* CdZnMnTe₃ (Imm2): r²SCAN maximum on-site magnetic moment 4.35 μB, saturation magnetization 0.00 T, FM stabilisation energy against the most favourable competing order -56 meV per magnetic atom
* NaAuCd (Pnma): r²SCAN density 8.06 g/cm^3, decomposition energy (negative if stable) -31 meV per atom, E_coh 2.17 eV/atom, DOS(EF) 0.30 per eV per atom
* ScCo2Zn (Fm-3m): r²SCAN net magnetization 0.0 μB per atom
* HfSiO₄ (hafnium silicate) (Cmcm): GGA-PBE theoretical electronic band gap 4.5 eV; vs lab value: HfSiO4 (amorphous): band gap 6.0 eV
* Y₃GaO₆ (Cmc2₁): r²SCAN density 5.42 g/cm^3, decomposition energy (negative if stable) 1 meV per atom, E_coh 6.67 eV/atom
* Sn₄Sb₃ (R3̄m): r²SCAN E_f 0.0 eV/atom
* ordered Ba₀.₅Sr₀.₅Ag (P4/nmm): r2SCAN+rVV10 average volume per atom 35 Å³/atom
* Ba₅Bi₂O₉(O₂) (Amm2): derived from G₀W₀@HSE06 Eg(G0W0) − Eg(HSE06) 1.13 eV
* double perovskite Ca₂GaTaO₆: GGA-PBE net magnetization 0.0 μB per atom
* CsICl (I4/mmm): r2SCAN+rVV10 theoretical electronic band gap 2.4 eV
* Co₅F₁₂ (P2/m): r2SCAN+U E_f -2.2 eV/atom
* C₂NS₂Cl₃ (P1̄): r2SCAN+D4 E_f 0.0 eV/atom
* Mn2FePd6Cu (I-4m2): r²SCAN average volume per atom 14 Å³/atom
* D03 Fe₃Ga: GGA-PBE density 8.25 g/cm^3, decomposition energy (negative if stable) 39 meV per atom, E_coh 4.43 eV/atom, DOS(EF) 0.86 per eV per atom
* MnIn2GaO6 (R3m): r²SCAN density 6.49 g/cm^3, E_coh 4.74 eV/atom
* Th2O(PO4)2 (C2/m), temperature: 1200: PET-MAD corrected by r2SCAN mean linear thermal expansion coefficient from 300 to 1200 K by molecular dynamics with a DFT-corrected potential -2.1 ppm/K, max-to-min spread Δα of the lattice-parameter expansion coefficients between 300 and 1200 K in MD simulations using a DFT-corrected interatomic potential 18.2 ppm/K, abs(mean αL) over 300–1200 K 2.1 ppm/K
* CaMn₃Ru₃P₄ (P6̄m2): r²SCAN net magnetization 0.9 μB per atom
* NaSrI₃ (P3m1), treated as non-magnetic: r2SCAN+rVV10 theoretical electronic band gap 3.6 eV
* Ti2ClF5 (Amm2): r2SCAN+rVV10 net magnetization 0.2 μB per atom
* Mn₂RuPd₆Pt₃ (P3̄m1): r²SCAN density 13.31 g/cm^3, decomposition energy (negative if stable) 47 meV per atom, E_coh 4.79 eV/atom, DOS(EF) 0.72 per eV per atom
* CsMnScTe3 (Cmcm): r2SCAN+rVV10 maximum on-site magnetic moment 4.19 μB, saturation magnetization 0.00 T, FM stabilisation energy against the most favourable competing order -82 meV per magnetic atom
* LaMgSnI (P3̄m1): r2SCAN+rVV10 density 4.89 g/cm^3, decomposition energy (negative if stable) 3 meV per atom, E_coh 3.77 eV/atom
* Mn₂GeSe₄ (P4̄2m): GGA-PBE average volume per atom 25 Å³/atom; vs lab value: Mn2GeSe4 (Pnma): volume 23.35 Å³/atom (diffraction)
* La₂Se₃ (lanthanum(III) selenide) (P3̄m1): DD-r2SCANH with spin-orbit coupling excess of the smallest direct bandgap over the fundamental bandgap at the DD-r2SCANH level 0.04 eV
* GdOF (Pnma): GGA-PBE maximum on-site magnetic moment 6.80 μB, saturation magnetization 0.00 T, FM stabilisation energy against the most favourable competing order -4 meV per magnetic atom
* tetragonal BaO2 (I4/mmm): r²SCAN E_f -2.1 eV/atom; vs lab value: formation enthalpy -629.7 kJ/mol (298 K)
* Li₃CoFe₅F₁₈ (P321): r2SCAN+U average volume per atom 11 Å³/atom
* Hg5Al2Cl8 (P-1): r2SCAN+D4 average volume per atom 27 Å³/atom
* ScTiBeSi₂ (P4/mbm): r²SCAN incompressibility 121 GPa
* Sr₄NiO₅ (R3̄m): r2SCAN+U E_f -2.6 eV/atom
* MnSbO₄ (I4₁/a): r2SCAN+rVV10 density 6.00 g/cm^3, decomposition energy (negative if stable) 5 meV per atom, E_coh 4.79 eV/atom
* Ra₂BaWO₆ (C2/m): r²SCAN decomposition energy (negative if stable) -14 meV per atom